Computed values

Q: What does HSE give for gallium at the silicon position (Ga(Si)) in hexagonal Y5Si3 (space group #193) (1 in 12)?
A: The DOS within ~0.4 eV of E_F is 0.427 states/eV per atom.

Task: estimate the PET-OMat-S (machine-learned potential) result for tetragonal Al2SiS (space group #122) (remark: without LO-TO splitting).
Answer: highest phonon wavenumber at q = 0 (without LO–TO splitting) 465 cm-1

Task: estimate the HSE result for a neutral Ni-on-Sn antisite in FeNiSnO4 (space group Imma) (28-atom cell).
Answer: DOS within ~0.4 eV of E_F 0.032 states/eV per atom, spin polarisation near the Fermi level -99.94 % and maximum local spin moment 4.043 μB

Q: What does PET-OMAD-S (machine-learned potential) give for a neutral iridium-on-scandium antisite (Ir(Sc)) (next to 1 Cu, 4 Ir, 3 Mg and 6 Sc) in rhombohedral MgSc4Ir2Cu (space group #166) (32-atom cell, from the pure elements)?
A: The E_form is 0.7 eV.

Task: estimate the LDA result for tetragonal SrRh2Sn2 (space group #129) (remark: doubtful: it includes the strain energy of another functional's geometry).
Answer: formation energy -0.6 eV atom⁻¹

Task: estimate the r2SCAN+rVV10 result for a neutral vacancy on the nickel sublattice (V(Ni)) (site 2 of 4) in rhombohedral ScNi8Au3 (space group #160) (36-atom cell, from the pure elements) (remark: doubtful: it includes the strain energy of another functional's geometry).
Answer: E_form 1.2 eV

Task: estimate the r²SCAN result for the triclinic Au3Ge2(100) surface (space group #2) (14.7 Å film).
Answer: DOS within ~0.2 eV of E_F 0.346 states/eV per atom

Task: estimate the Hartree-Fock result for Cu7IrAl8O16 (space group C2/m) (close pair) (remark: doubtful: the cells may be in different spin or electronic states, so their differences needn't come from the stated change).
Answer: maximum local spin moment 0.930 μB

Task: estimate the HSE06+D3(BJ) result for monoclinic Pt3SSe3Te2 (space group #8).
Answer: DOS within ~0.4 eV of E_F 0.137 states/eV per atom

Task: estimate the r2SCAN+rVV10 result for silicon at the carbon position (Si(C)) (next to 1 Al and 3 W) in trigonal WAlC2 (space group #156) (1 in 18) (remark: doubtful: it includes the strain energy of another functional's geometry).
Answer: substitution energy 1.4 eV

Task: estimate the MACE-MPA-0 (machine-learned potential) result for a neutral Ca vacancy (16-fold site) in Ca3Pt6B2Si (space group C2/m) (36-atom cell, from the pure elements).
Answer: E_form 1.7 eV

Q: What does HSE give for a neutral vacancy on the oxygen sublattice (V(O)) (site 2 of 5) in triclinic H4MnPO5F (space group #2) (24-atom cell, from the pure elements) (remark: doubtful: it includes the strain energy of another functional's geometry)?
A: The E_form is 4.5 eV.

Q: What does r²SCAN give for phosphorus at the sulfur position (P(S)) (8-fold site) in hexagonal Rb6HgS4 (space group #186) (1 in 16)?
A: The substitution energy is 2.8 eV.

Task: estimate the r2SCAN+rVV10 result for In6ReSe7 (space group P1) (far pair) (remark: doubtful: the cell, or its vacuum, may be too small for this result).
Answer: binding energy E_b of the defect pair (negative for attraction) -0.136 eV

Task: estimate the r²SCAN result for tin at the zinc position (Sn(Zn)) (5-fold site) in tetragonal CaZn2Al2 (space group #129) (12.5% Sn).
Answer: cell parameter a 4.201 Å, c 11.23 Å, doped-site bond distance d_avg, averaged over the 5 nearest neighbours 2.778 Å and ΔV/V (per-atom volumes) 3.203 %

Q: What does SevenNet-l3i5 (machine-learned potential) give for orthorhombic CdGaNO (space group #29)?
A: The formation energy is -0.8 eV atom⁻¹.

Task: estimate the HSE result for Te substituting for I in Tl6SI4 (space group P4/mnc) (1 in 16).
Answer: calculated widest DOS gap near the Fermi level E_F 1.502 eV, total spin magnetic moment of the cell 1 μB and maximum local spin moment 0.379 μB
Measurements on undoped Tl6SI4 (P4/mnc) find a band gap of 2.04 eV (direct).

Q: What does HSE give for the rhombohedral KLuO2(11-20) surface (space group #166) (8.4 Å film)?
A: The surface energy per unit area is 1.2 J m⁻².

Task: estimate the r²SCAN result for Zn substituting for Fe (site 2 of 5) in Fe5Co (space group P-3m1) (10% Zn) (remark: doubtful: the cells may be in different spin or electronic states, so their differences needn't come from the stated change).
Answer: DOS within ~0.4 eV of E_F 0.951 states/eV per atom

Q: What does HSE give for a (100) surface slab of Ta4Ga2C (about 7 Å thick (on the ordered crystal's own axes), with Ti for the outermost Ta)?
A: The calculated band-gap energy is 0.0 eV.

Q: What does HSE give for a neutral vacancy on the cobalt sublattice (V(Co)) (6-fold site) in monoclinic Hf2Co3Si4 (space group #14) (36-atom cell)?
A: The DOS within ~0.4 eV of E_F is 0.309 states/eV per atom.

Q: What does LDA give for the tetragonal Ti3ZnAl2(110) surface (space group #123) (7.9 Å film) (remark: doubtful: it includes the strain energy of another functional's geometry)?
A: The surface energy per unit area is 2.1 J m⁻².

Task: estimate the rev-vdW-DF2 result for monoclinic WMo2STe3Se2 (space group #8).
Answer: calculated band-gap energy 0.9 eV

Task: estimate the AM05 result for the tetragonal Ba5Mg(110) surface (space group #123) (6.1 Å film) (remark: doubtful: it includes the strain energy of another functional's geometry).
Answer: surface energy per unit area 0.5 J m⁻²

Task: estimate the HSE result for the monoclinic ordered Al0.8Ga0.2P0.6As0.4(010) surface (space group #8) (3.9 Å film).
Answer: E_vac − E_CBM 3.5 eV

Q: What does HSEsol give for the orthorhombic ordered In0.8Ga0.2P0.8As0.2(100) surface (space group #44) (4.1 Å film)?
A: The ionization potential (IP) is 5.6 eV.

Task: estimate the r²SCAN result for tungsten at the titanium position (W(Ti)) (site 1 of 2) in rhombohedral Ti2NbMo3N6 (space group #146) (1 in 8).
Answer: DOS within ~0.4 eV of E_F 0.357 states/eV per atom

Task: estimate the GGA-PBEsol result for monoclinic SrMg5Sn2O (space group #8).
Answer: formation energy -0.7 eV atom⁻¹

Q: What does HSE give for Ta2NbCo9 (space group R-3m)?
A: The DOS within ~0.4 eV of E_F is 0.418 states/eV per atom.

Q: What does r2SCAN+D3(BJ)-ATM+SOC give for P substituting for S (site 4 of 7) in NbW3S7Te (space group P3m1) (1 in 21)?
A: The DOS within ~0.4 eV of E_F is 0.329 states/eV per atom.

Q: What does MS0 give for phosphorus at the nitrogen position (P(N)) (site 2 of 5) in rhombohedral Hf4Ti3C2N5 (space group #160) (20% P)?
A: The DOS within ~0.4 eV of E_F is 0.316 states/eV per atom.

Task: estimate the HSE result for a nanosheet of trigonal PbI2 (space group #156) (1 layer).
Answer: calculated band-gap energy 3.3 eV
Experimentally, PbI2 (R-3m) has a band gap of 2.98 eV (film, 1 layer, scanning tunnelling spectroscopy).